Calculated properties

Calculations on Hg3Cd3Se5Te in C2/m, #12 with MS1 yield a calculated band gap of 0.00 eV. Calculations on CO2-III in Cmce (at 4 GPa) with PBEsol+D3 yield a calculated band gap of 5.97 eV. Calculations on HfCa6S8 in Fm-3m, #225 with DFT-PBEsol yield a calculated band gap of 2.11 eV. Calculations on Cr3TaS8 in R-3m, #166 (spins up-up-down) with hybrid DFT (HSE06) yield a calculated band gap of 0.00 eV. With DFT-PBEsol, we obtain for SO2 in Ima2 a calculated band gap of 3.09 eV. With DD-r2SCANH, we obtain for C2H6N10O2 in P-1, #2 (at 4.5 GPa) a calculated band gap of 5.68 eV. With hybrid DFT (HSE06), we obtain for cubic perovskite BaSiO3 in Pm-3m (remark: doubtful: two programs disagree under PBEsol) a calculated band gap of 3.30 eV. With GW (G0W0 from r2SCAN), we obtain for Al5As4P in I-4, #82 a calculated band gap of 2.29 eV. With RS-DDH, we obtain for C2H6Cl5TaTe in Cmc21 (at 1 GPa) a calculated band gap of 3.53 eV. Calculations on MnWCaP2 in I-4m2, #119 (-2% uniaxial strain along [100]) with DFT (r2SCAN) yield a calculated band gap of 0.00 eV. Calculations on HgZnCuBSe4 in I-4, #82 (+0.5% uniaxial strain along [100]) with mBEEF yield a calculated band gap of 0.60 eV. With GLLB-SC, we obtain for V2Cu6S4TeSe3 in Cm, #8 (+0.5% biaxial strain in the (001) plane) a calculated band gap of 1.28 eV. Calculations on BiFeO4 in I41/a, #88 (at 6 GPa) with DFT (r2SCAN) yield a calculated band gap of 0.00 eV. In experiments on unstrained Nb2Se3 (P21/m), the band gap is 0 eV (a metal, no gap). With HISS, we obtain for Nb2Se3 in P21/m, #11 (+1.5% shear strain between [001] and [010]) a calculated band gap of 0.00 eV. With DFT-PBEsol, we obtain for Nb2Ru7 in C2/m (on the lattice of Nb2Ni7) a calculated band gap of 0.00 eV. With HSE06+D3(BJ), we obtain for MoTaS2Se2 in R3m, #160 a calculated band gap of 0.00 eV. With DFT-PBEsol, we obtain for Pu2SOCl2 in P-4m2, #115 (remark: doubtful) a calculated band gap of 0.00 eV. With DFT (LDA), we obtain for ScCo2O6 in P-31m, #162 (on the lattice of Co2BiO6) a calculated band gap of 0.00 eV. Calculations on CdI2-type FeBr2 (spins up-up-down) with hybrid DFT (HSE06) (remark: doubtful: the run may have ended in a false, metastable or unconverged electronic or spin state) yield a calculated band gap of 0.00 eV. With hybrid DFT (HSE06), we obtain for AlYGeO5 in Pbam, #55 (+3.38% shear strain between [100] and [001]) a calculated band gap of 5.90 eV. Calculations on GaInNa2Te4 in Fmm2, #42 with mBJ yield a calculated band gap of 1.38 eV. With hybrid DFT (HSE06), we obtain for Ru6WMoGe8 in R3, #146 a calculated band gap of 0.00 eV. Calculations on MgPbSrH6 in P3m1, #156 (on the lattice of BaSrMgH6) with hybrid DFT (HSE06) yield a calculated band gap of 2.61 eV. With LAK, we obtain for NbMo3CN3 in Amm2, #38 a calculated band gap of 0.00 eV.